Simulation summary

formula  space group  measured  theory  remark  result
V3AsTe3  P63/m  -  r²SCAN+rVV10  -  largest atomic magnetic moment 1.73 Bohr magnetons; net magnetization 0.00 T; unsigned degree of spin polarisation at EF 0.00 %; energy gain of the FM state over the most stable alternative spin configuration -60 meV per magnetic atom
Gd3YO6  R-3  -  HSE06  -  largest atomic magnetic moment 6.86 Bohr magnetons; net magnetization 0.00 T; energy gain of the FM state over the most stable alternative spin configuration -2 meV per magnetic atom
monazite-type LaCrO4  -  -  HSE06  -  largest atomic magnetic moment 0.76 Bohr magnetons; net magnetization 0.14 T; energy gain of the FM state over the most stable alternative spin configuration 0.0 meV per magnetic atom
FeCoAl  P3m1  -  r2SCAN  -  largest atomic magnetic moment 2.81 Bohr magnetons; net magnetization 1.10 T; unsigned degree of spin polarisation at EF 38 %; energy gain of the FM state over the most stable alternative spin configuration 11 meV per magnetic atom
Ba3FeO5  Pnma  -  r²SCAN+U  -  largest atomic magnetic moment 3.01 Bohr magnetons; net magnetization 0.00 T; energy gain of the FM state over the most stable alternative spin configuration -3 meV per magnetic atom
Ag2NiCl4  Imma  -  HSE06  -  largest atomic magnetic moment 1.70 Bohr magnetons; net magnetization 0.00 T; energy gain of the FM state over the most stable alternative spin configuration -2 meV per magnetic atom
Fe2(SeO3)3  P6_3/m  -  HSE06  -  largest atomic magnetic moment 3.99 Bohr magnetons; net magnetization 0.00 T; energy gain of the FM state over the most stable alternative spin configuration -21 meV per magnetic atom
Ti2S3  C2/m  -  r2SCAN  the magnetic order is undecided  largest atomic magnetic moment 0.23 Bohr magnetons; net magnetization 0.00 T; unsigned degree of spin polarisation at EF 0.00 %; energy gain of the FM state over the most stable alternative spin configuration -2 meV per magnetic atom
V5Cr4Ru  R-3m  -  r2SCAN  -  largest atomic magnetic moment 1.73 Bohr magnetons; net magnetization 0.16 T; unsigned degree of spin polarisation at EF 60 %
Heusler Co2HfGa  -  saturation moment per atom = 0.15 μB  r2SCAN  -  largest atomic magnetic moment 1.21 Bohr magnetons; net magnetization 0.00 T; unsigned degree of spin polarisation at EF 0.00 %; energy gain of the FM state over the most stable alternative spin configuration -54 meV per magnetic atom
Eu5Nb4O15  P-3m1  -  r2SCAN  the magnetic order is undecided  largest atomic magnetic moment 6.73 Bohr magnetons; net magnetization 0.26 T; unsigned degree of spin polarisation at EF 49 %; energy gain of the FM state over the most stable alternative spin configuration -1 meV per magnetic atom
Ni2Te3O8  C2/c  -  r²SCAN+U  -  largest atomic magnetic moment 1.70 Bohr magnetons; net magnetization 0.00 T; energy gain of the FM state over the most stable alternative spin configuration -8 meV per magnetic atom
Ba2YFe3O8  P4/mmm  ordered moment = 3.49 μB (for Fe, 295 K, neutron powder diffraction)  r2SCAN  -  largest atomic magnetic moment 3.71 Bohr magnetons; net magnetization 0.00 T; energy gain of the FM state over the most stable alternative spin configuration -309 meV per magnetic atom
VO  Pmmn  -  HSE06  -  largest atomic magnetic moment 2.16 Bohr magnetons; net magnetization 0.00 T; energy gain of the FM state over the most stable alternative spin configuration -357 meV per magnetic atom
Bi2CoFeO6  P4mm  -  HSE06  -  largest atomic magnetic moment 3.71 Bohr magnetons; net magnetization 0.00 T; energy gain of the FM state over the most stable alternative spin configuration -117 meV per magnetic atom
Mn2Pd5Sn  Pbam  -  r2SCAN  -  largest atomic magnetic moment 4.24 Bohr magnetons; net magnetization 0.00 T; unsigned degree of spin polarisation at EF 0.00 %; energy gain of the FM state over the most stable alternative spin configuration -5 meV per magnetic atom
SrCo4(TeO3)4Cl2  C2/c  -  r²SCAN+U+rVV10  -  largest atomic magnetic moment 2.59 Bohr magnetons; net magnetization 0.00 T; energy gain of the FM state over the most stable alternative spin configuration -4 meV per magnetic atom
CaFe3Si4O12  C2  -  r²SCAN+U  -  largest atomic magnetic moment 3.51 Bohr magnetons; net magnetization 0.00 T; energy gain of the FM state over the most stable alternative spin configuration -1 meV per magnetic atom
Eu3CdO  Pm-3m  -  r2SCAN  -  largest atomic magnetic moment 6.75 Bohr magnetons; net magnetization 2.05 T; unsigned degree of spin polarisation at EF 51 %; energy gain of the FM state over the most stable alternative spin configuration 20 meV per magnetic atom
InIrO4  P21/c  -  r2SCAN  -  largest atomic magnetic moment 0.58 Bohr magnetons; net magnetization 0.00 T; unsigned degree of spin polarisation at EF 0.00 %; energy gain of the FM state over the most stable alternative spin configuration -67 meV per magnetic atom
SrNi4O8  R-3m  -  r²SCANh  -  largest atomic magnetic moment 1.69 Bohr magnetons; net magnetization 0.00 T; energy gain of the FM state over the most stable alternative spin configuration -4 meV per magnetic atom
Y2In  P6_3/mmc  -  r2SCAN  the magnetic order is undecided  largest atomic magnetic moment 0.34 Bohr magnetons; net magnetization 0.00 T; unsigned degree of spin polarisation at EF 0.00 %; energy gain of the FM state over the most stable alternative spin configuration -3 meV per magnetic atom
BaMgCrF7  P2_1/c  -  r²SCAN+U  the magnetic order is undecided  largest atomic magnetic moment 2.37 Bohr magnetons; net magnetization 0.27 T; energy gain of the FM state over the most stable alternative spin configuration 0.0 meV per magnetic atom
Ta3O8  Pmma  -  r²SCANh  -  largest atomic magnetic moment 0.22 Bohr magnetons; net magnetization 0.08 T; energy gain of the FM state over the most stable alternative spin configuration 2 meV per magnetic atom
Cs2K4Co2O5  P4_2/mnm  -  r²SCAN+rVV10  -  largest atomic magnetic moment 2.22 Bohr magnetons; net magnetization 0.00 T; energy gain of the FM state over the most stable alternative spin configuration -91 meV per magnetic atom
CsCrV2O7  P2/c  -  HSE06  the magnetic order is undecided  largest atomic magnetic moment 2.41 Bohr magnetons; net magnetization 0.24 T; energy gain of the FM state over the most stable alternative spin configuration 0.0 meV per magnetic atom
CuSeO3  P-1  CuSeO3 (Pnma): saturation moment per atom = 0.14 μB (powder, magnetometry); CuSeO3 (monoclinic, P21/c): ordered moment = 0.73 μB (for Cu, 1.5 K, neutron diffraction)  r2SCAN  -  largest atomic magnetic moment 0.67 Bohr magnetons; net magnetization 0.00 T; energy gain of the FM state over the most stable alternative spin configuration -17 meV per magnetic atom
LaMnSi2  Cmcm  ordered moment = 2.07 μB (for Mn, 2 K, neutron powder diffraction), net moment = 0.45 μB/atom (extrapolated to infinite field, at 4.2 K, by magnetic measurements, on a polycrystal)  revTPSS  the magnetic order is undecided  largest atomic magnetic moment 1.92 Bohr magnetons; net magnetization 0.31 T; unsigned degree of spin polarisation at EF 8 %; energy gain of the FM state over the most stable alternative spin configuration 1 meV per magnetic atom
Ba2MgFe2B2P4O18  P1  -  r²SCAN+U  -  largest atomic magnetic moment 3.40 Bohr magnetons; net magnetization 0.00 T; energy gain of the FM state over the most stable alternative spin configuration -6 meV per magnetic atom
MnFe2Al3  P4/mmm  -  PBEsol  -  largest atomic magnetic moment 2.09 Bohr magnetons; net magnetization 0.15 T; unsigned degree of spin polarisation at EF 41 %; energy gain of the FM state over the most stable alternative spin configuration 11 meV per magnetic atom
TiMnPt2  P4/mmm  -  r2SCAN  -  largest atomic magnetic moment 3.65 Bohr magnetons; net magnetization 0.57 T; unsigned degree of spin polarisation at EF 93 %; energy gain of the FM state over the most stable alternative spin configuration 173 meV per magnetic atom
Sr2HfRuO6  P21/c  -  r2SCAN  the magnetic order is undecided  largest atomic magnetic moment 1.13 Bohr magnetons; net magnetization 0.18 T; unsigned degree of spin polarisation at EF 100 %; energy gain of the FM state over the most stable alternative spin configuration 4 meV per magnetic atom